DFT results

According to PBEsol, rhombohedral Ni3Se2 (-1.5% biaxial strain in the (0001) plane, other dimensions held) has an average nearest-neighbour interatomic distance of 2.305 angstrom, a shortest Se nearest-neighbour distance of 2.305 angstrom and a longest Se–neighbour distance in the first coordination sphere of 2.359 angstrom. According to PET-OMat-S+D3(BJ) (machine-learned potential), In8TeSSe6 (space group R3m) has an elastic stiffness c44 of 10.31 GPa and a Poisson's ratio (Voigt–Reuss–Hill average) of 0.267. According to r2SCAN+rVV10, a two-dimensional crystal of LiAlI4 has an ionisation energy of 6.29 eV. According to PBE, CdZn2O3 (space group I-4m2) has a formation energy from the elements of -1.27 eV atom⁻¹. According to PBE, YReRu2Si2 (space group Cmmm) (+2% uniaxial strain along [100], other dimensions held) has a strain energy per atom of 5.738 meV per atom and a uniaxial stress (tension positive) of 5.722 GPa. At the vdW-DF2 level, YInSnMoS8 (space group I-4m2) (at 3 GPa) shows a cell volume per atom of 26.7 Å^3/atom. At the rSCAN level, LiBiTi2O6 (space group Pmm2) (-1.2% uniaxial strain along [100]) shows a calculated energy band gap of 3.08 eV. At the LDA level, TiInP2 (space group P4/mmm) shows a formation energy from the elements of -0.40 eV atom⁻¹. At the WC level, Pd2Au3 (space group P4/mmm) (remark: doubtful) shows a DOS near E_F (about ±0.2 eV) of 0.461 states/eV per atom. According to EAM (force field), Fe2PtPd (space group Cmmm) has a frequency of the lowest Γ-point optical mode (negative values denote imaginary frequencies) of 52.04 cm⁻¹. At the PBEsol level, ZrTa3Si4 (space group Pmm2) shows a mass per unit volume of 9.603 g/cm3 and a lattice parameter along the a axis of 3.393 angstrom. According to GFN1-xTB (tight binding), WS2 (space group P63/mmc) (-1.5% uniaxial strain along [1-100]) has a cell volume per atom of 16.9 Å^3/atom. In the lab, unstrained WS2 (P63/mmc) shows a volume of 17.68 Å³/atom (diffraction). According to GFN1-xTB (tight binding), WMoSe4 (space group P-6m2) (remark: doubtful) has an average electron effective mass of 1.06 m₀. At the PBE+U level, CoZrTa2O8 (space group P2) shows a largest atomic spin magnetic moment of 2.750 Bohr magnetons. At the mBJ level, Sc2Ga2AlN5 (space group C2/m) (on the lattice of Sc2In2AlN5) shows a reciprocal of the direction-averaged inverse hole effective mass of 0.596 m₀. According to PBEsol, GaAlP2 (space group R3m) (+4.5% biaxial strain in the (0001) plane, other dimensions held) has a strain energy per atom of 48.69 meV per atom and a direction-averaged in-plane stress σ_ip (positive for tension) of 7.829 GPa.